Q: What does r²SCAN+rVV10 give for C7H7N5O3 in P-1?
A: The V/N is 8.2 A^3/atom.
Experiment gives it a volume of 8.72 Å³/atom (295 K, diffraction).